[N12-SX] fluorite-type BaF2, input structure in space group C2/m: computed E_g (direct) = 8.983 eV; vs lab value: smallest direct gap = 11.0 eV (fluorite, single crystal, Γ15-Γ1 interband transition, above exciton peak, reflection spectra)
[DFT-LDA] InAl3AsSb3 in R3m, on the lattice of InAl3PSb3: computed E_g (direct) = 0.534 eV
[CAM-B3LYP] wurtzite BP, ε_[0001] = +0.8%, uniaxial: computed E_g (direct) = 6.681 eV; vs lab value: BP (F-43m): smallest direct gap = 4.25 eV (film, photo- and electroreflectance)
[HSE06 hybrid DFT] orthorhombic GaIn3P4 in No. 25: computed E_g (direct) = 1.571 eV; vs lab value: In0.75Ga0.25P (P63mc): band gap = 1.6 eV (nanostructure, 10 K, photoluminescence assigned to band-to-band emission)
[evGW0@r²SCAN] monoclinic Ga2Na2O2SSe in No. 6, -1% isotropic strain within the (001) plane: computed E_g (direct) = 4.590 eV
[HSE06 hybrid DFT] tetragonal Al4NPAs2 in No. 111, under biaxial strain of +2% in the (001) plane, other dimensions fixed: computed E_g (direct) = 0.758 eV, E_strained − E_unstrained = 9.982 meV atom⁻¹, ⟨σ_∥⟩ (tension positive) = 4.178 GPa
[r2SCAN meta-GGA] rhombohedral Ge4S2SeTe in No. 160 (remark: doubtful: the gap is so narrow that the bands may be crossed or inverted): computed E_g (direct) = 0.056 eV
[DSH] NaLuO2 in P63/mmc, at 2 GPa: computed E_g (direct) = 7.253 eV
[HSE06 hybrid DFT] trigonal HgCd7S8 in No. 156: computed E_g (direct) = 1.679 eV
[LDA+U] rutile TiO2 in No. 136: computed E_g (direct) = 2.305 eV; vs lab value: smallest direct gap = 3.2 eV (rutile)
[r2SCAN meta-GGA] hexagonal CaRbAt3 in No. 194, in the unit cell of CsCaAt3: computed E_g (direct) = 3.040 eV
[r2SCAN meta-GGA] Hg4Zn4S7Se in P3m1: computed E_g (direct) = 0.192 eV
[M05] tetragonal CdMgTe2 in No. 115, under 1.5 GPa pressure: computed E_g (direct) = 3.536 eV
[HSE06 hybrid DFT] B4 MgSe, +3.6% isotropic strain within the (11-20) plane: computed E_g (direct) = 3.268 eV; vs lab value: unstrained MgSe (zinc blende, F-43m): band gap = 4.05 eV (300 K)
[r2SCAN meta-GGA] FrRbAg2Te2 in P-3m1, at 3 GPa: computed E_g (direct) = 1.053 eV
[GLLB-SC] BiSeBr in P21/m, +2.25% shear strain between [010] and [100]: computed E_g (direct) = 2.803 eV; vs lab value: BiSeBr (Pnma): smallest direct gap = 1.54 eV (film, room-temperature photoluminescence peak)
[r²SCAN+D3(BJ)] rhombohedral Cd4SSe3 in No. 160: computed E_g (direct) = 1.097 eV
[DFT-LDA] monoclinic AlInSTe in No. 6, under biaxial strain of +1% in the (001) plane, other dimensions fixed: computed E_g (direct) = 1.298 eV
[r²SCAN0] monoclinic Pb5SrS6 in No. 12: computed E_g (direct) = 2.354 eV
[r2SCAN meta-GGA] monoclinic ReBa2H7 in No. 8, under biaxial strain of +1.6% in the (001) plane, other dimensions fixed: computed E_g (direct) = 1.907 eV
[HSE06 hybrid DFT] rhombohedral Sn2SeS3 in No. 166, -2.4% isotropic strain within the (0001) plane: computed E_g (direct) = 1.587 eV
[DD-r²SCANH] triclinic Al2GaIn5O12 in No. 1, under biaxial strain of +3% in the (100) plane, other dimensions fixed: computed E_g (direct) = 4.255 eV
[DFT-LDA] tetragonal HfMgBaSe4 in No. 125: computed E_g (direct) = 2.528 eV
[B3LYP] MgZnS2 in P3m1, at 8 GPa: computed E_g (direct) = 4.397 eV
[evGW0@r²SCAN] hexagonal La2O3 in No. 164: computed E_g (direct) = 5.867 eV; vs lab value: La2O3 (C-form, Ia-3): optical gap = 5.6 eV (film, onset of strong absorption, UV absorption edge)
[RS-DDH] monoclinic HfSn2GeN4 in No. 8, ε_[010] = +3%, uniaxial: computed E_g (direct) = 2.338 eV
[GLLB-SC] tetragonal Ga2ZnGeN4 in No. 121, in the unit cell of ZnAl2GeN4: computed E_g (direct) = 3.244 eV; vs lab value: unstrained Ga2ZnGeN4 (alloy, P63mc): band gap = 3.02 eV
[HSE06 hybrid DFT] orthorhombic In4BPAs4 in No. 44 (remark: doubtful): computed E_g (direct) = 0.226 eV
[MS2] Ag2Al2STeSe2 in C2: computed E_g (direct) = 1.696 eV
[HSE06+D3] monoclinic Sc2Br4ICl in No. 8: computed E_g (direct) = 4.008 eV
[HSE06 hybrid DFT] InAl2As3 in P3m1: computed E_g (direct) = 1.668 eV
[DFT (PBEsol)] Mg2Cd3Se3Te2 in R3m, -2.4% uniaxial strain along [0001]: computed E_g (direct) = 0.407 eV